Simulation summary

When InPd2Sr2 (C2/c) is measured, a = 10.487, b = 6.035, c = 8.306 Å (Crystal structure determination, on the paper's own axes). InPd2Sr2 [C2/c, no. 15] was studied in DFT (r2SCAN), where its unit-cell parameter a equals 10.47 Å, its b-axis lattice constant equals 6.055 Å, its unit-cell edge length c equals 8.366 Å, its crystallographic density D_x equals 6.478 g/cm3, its mean nearest-neighbour distance equals 2.944 Å and its lattice angle β of the conventional cell equals 103.6 deg.

Within DFT (PBE), GaB5P6 [Cm, no. 8] is found to have a unit-cell parameter a of 17.34 Å, a b-axis lattice constant of 3.289 Å, a unit-cell edge length c of 5.495 Å, a crystallographic density D_x of 3.282 g/cm3, a mean nearest-neighbour distance of 1.997 Å and a lattice angle β of the conventional cell of 90.14 deg.

Ga4PAsSb2 [Pm, no. 6] was studied in DFT (PBE), where its unit-cell parameter a equals 5.897 Å, its b-axis lattice constant equals 4.189 Å, its unit-cell edge length c equals 8.405 Å, its crystallographic density D_x equals 5.025 g/cm3, its mean nearest-neighbour distance equals 2.490 Å and its lattice angle β of the conventional cell equals 90.04 deg.

Within PBE+U, MnBO3 [C2/c] is found to have a unit-cell parameter a of 8.340 Å, a b-axis lattice constant of 4.594 Å, a unit-cell edge length c of 5.919 Å and a lattice angle β of the conventional cell of 122.8 deg.

Within DFT (PBE), In7P3Sb4 [Imm2, no. 44] is found to have a unit-cell parameter a of 4.491 Å, a b-axis lattice constant of 4.491 Å, a unit-cell edge length c of 44.32 Å, a crystallographic density D_x of 5.141 g/cm3, a mean nearest-neighbour distance of 2.723 Å and a shortest In–neighbor distance in the first coordination shell of 2.638 Å.

CoPt2PdSi4 [Pm] was studied in DFT (PBE), where its unit-cell parameter a equals 5.450 Å, its b-axis lattice constant equals 3.508 Å, its unit-cell edge length c equals 5.995 Å, its crystallographic density D_x equals 9.678 g/cm3, its mean nearest-neighbour distance equals 2.371 Å and its lattice angle β of the conventional cell equals 90.27 deg.

SbOF [Pna2_1, no. 33] was studied in PBE+D3(BJ) (remark: doubtful), where its unit-cell parameter a equals 6.011 Å and its unit-cell edge length c equals 4.442 Å.

Within DFT (PBE), a 2D form of PtHf2S5Se (+2% in-plane uniaxial strain perpendicular to the shortest lattice vector) is found to have a unit-cell parameter a of 3.638 Å, a b-axis lattice constant of 18.62 Å, a mean nearest-neighbour distance of 2.488 Å, a thickness d from the bottommost to the topmost atom of 3.134 Å, a shortest Pt–neighbor distance in the first coordination shell of 2.421 Å and a longest Pt–neighbour distance in the first coordination sphere of 2.552 Å.

Zn3O2S [Imm2, no. 44] (at a pressure of 12 GPa) was studied in DFT (PBE), where its unit-cell parameter a equals 3.394 Å, its b-axis lattice constant equals 10.18 Å, its unit-cell edge length c equals 4.593 Å, its crystallographic density D_x equals 5.445 g/cm3, its mean nearest-neighbour distance equals 2.001 Å and its shortest Zn–neighbor distance in the first coordination shell equals 1.950 Å.

In2AlAsSb2 [P3m1] was studied in DFT (PBEsol), where its unit-cell parameter a equals 4.431 Å, its unit-cell edge length c equals 10.81 Å, its crystallographic density D_x equals 5.196 g/cm3, its mean nearest-neighbour distance equals 2.639 Å, its shortest As–neighbor distance in the first coordination shell equals 2.458 Å and its longest As–neighbour distance in the first coordination sphere equals 2.684 Å.

MoWS3Te [P3m1, no. 156] (-0.8% equibiaxial strain in (0001)) was studied in PBE+D3(BJ), where its unit-cell parameter a equals 3.207 Å, its unit-cell edge length c equals 25.17 Å, its crystallographic density D_x equals 7.462 g/cm3, its mean nearest-neighbour distance equals 2.457 Å, its shortest S–neighbor distance in the first coordination shell equals 2.393 Å and its longest S–neighbour distance in the first coordination sphere equals 2.419 Å.

Ta2HfSrO8 [Cm, no. 8] was studied in DFT (PBEsol), where its unit-cell parameter a equals 15.08 Å, its b-axis lattice constant equals 3.865 Å, its unit-cell edge length c equals 5.594 Å, its crystallographic density D_x equals 7.753 g/cm3, its mean nearest-neighbour distance equals 1.979 Å and its lattice angle β of the conventional cell equals 96.64 deg.

Within DFT (PBE), AlGaIn2O6 [R3, no. 146] is found to have a unit-cell parameter a of 5.232 Å, a unit-cell edge length c of 14.23 Å, a crystallographic density D_x of 6.237 g/cm3, a mean nearest-neighbour distance of 1.984 Å, a shortest In–neighbor distance in the first coordination shell of 2.125 Å and a longest In–neighbour distance in the first coordination sphere of 2.323 Å.

SiC4 [R3m, no. 160] (-2% equibiaxial strain in (0001)) was studied in DFT (PBE), where its unit-cell parameter a equals 2.721 Å, its unit-cell edge length c equals 34.31 Å, its crystallographic density D_x equals 3.447 g/cm3, its mean nearest-neighbour distance equals 1.611 Å, its shortest C–neighbor distance in the first coordination shell equals 1.533 Å and its longest C–neighbour distance in the first coordination sphere equals 1.846 Å.

InNiCo [P3m1, no. 156] was studied in DFT (PBEsol), where its unit-cell parameter a equals 4.203 Å, its unit-cell edge length c equals 5.204 Å, its crystallographic density D_x equals 9.696 g/cm3 and its mean nearest-neighbour distance equals 2.532 Å.

ordered InSb0.25As0.75 [P-43m, no. 215] was studied in DFT (PBEsol), where its unit-cell parameter a equals 6.202 Å, its crystallographic density D_x equals 5.609 g/cm3, its mean nearest-neighbour distance equals 2.672 Å, its shortest In–neighbor distance in the first coordination shell equals 2.658 Å and its longest In–neighbour distance in the first coordination sphere equals 2.773 Å.